DFT results

## C15 TaV₂ in Fd-3m
PBE results
ν (Hill average): 0.409
vL (polycrystal): 4.889 km/s
isotropic aggregate VS: 1.916 km/s
Debye temperature from elastic constants: 261.4 K
experimental value: Poisson's ratio 0.375 (300 K, resonant ultrasound spectroscopy), Debye temperature 295 K (polycrystal, from elastic constants, resonant ultrasound spectroscopy)

## hexagonal TiS in P-6m2, +2% axial strain in the [0001] direction
PBEsol results
minimum optical phonon frequency ω_min at the Γ point (imaginary modes negative): 327.4 cm-1

## monoclinic TaVO₅ in C2/m, in the TaNbO₅ lattice
PBE results
average nearest-neighbor distance ⟨dNN⟩: 1.859 Å
mean distance between the vanadium site and the 6 closest atoms: 2.010 Å

## tetragonal AgInSe₂
MACE-MPA-0 (machine-learned potential) results
average volume per atom: 29.1 Å³ per atom
experimental value: volume 27.00 Å³/atom (diffraction)

## tetragonal ordered Hf₀.₅Zr₀.₅O₂ in I-42m
LDA results
ΔE relative to the Pmmn configuration: -0.212 meV atom⁻¹

## trigonal WSSe in P3m1
PBE+D3(BJ) results
calculated density: 8.780 g/cc
average nearest-neighbor distance ⟨dNN⟩: 2.462 Å
cell parameter a: 3.215 Å
unit cell dimension c: 24.92 Å
mean distance between the tungsten site and the 6 closest atoms: 2.472 Å

## monoclinic In₃Al₃P₄As₂ in Cm, (010) plane strained biaxially by +1.6%, remaining dimensions unchanged
PET-OMat-S+D3(BJ) (machine-learned potential) results
strain energy: 6.193 meV atom⁻¹
mean in-plane stress σ∥ (positive = tensile): 2.542 GPa

## rhombohedral Al₄HfZrC₅ in R3m
SevenNet-l3i5 (machine-learned potential) results
average volume per atom: 12.1 Å³ per atom

## orthorhombic Pb₃SnSe₂Te₂ in Pmmm
PET-MAD-S 1.6 (machine-learned potential) results
ΔEf: -0.50 eV atom⁻¹

## c-BN
PBEsol results
remark: without LO-TO splitting
highest phonon wavenumber at q = 0 (without LO–TO splitting): 1047 cm-1
experimental value: highest zone-centre phonon 1055 cm⁻¹ (zinc blende, UV Raman)

## cubic AuInPtSn in F-43m
MACE-MPA-0 (machine-learned potential) results
minimum optical phonon frequency ω_min at the Γ point (imaginary modes negative): 27.47 cm-1

## hexagonal MnCo in P-6m2, -1.5% axial strain in the [0001] direction
LDA results
average volume per atom: 9.7 Å³ per atom